DFT results

Q: What does r²SCAN+rVV10 give for RbNpSeS in R3m?
A: The mean atomic volume is 30 Å^3/atom.

Q: What does r2SCAN give for TlAgAu2F8 in I-4?
A: The mean atomic volume is 15 Å^3/atom.

Task: estimate the r²SCAN+rVV10 result for BiCu3O2(SeO3)2Br in Pmmn.
Answer: mean atomic volume 15 Å^3/atom

Q: What does r2SCAN give for Sc2Zn3In3 in P-6m2?
A: The mean atomic volume is 20 Å^3/atom.

Q: What does r2SCAN give for Tb3ReO7 in Amm2?
A: The mean atomic volume is 13 Å^3/atom.
Measurements on Tb3ReO7 (Cmcm) find a volume of 13.04 Å³/atom (diffraction).

Q: What does r²SCAN+rVV10 give for Na2LiLaBr6 in R3?
A: The mean atomic volume is 30 Å^3/atom.

Task: estimate the r²SCAN+U result for CrIrF6 in R-3.
Answer: mean atomic volume 12 Å^3/atom

Q: What does r2SCAN give for RaSi4O9 in P-6c2?
A: The mean atomic volume is 13 Å^3/atom.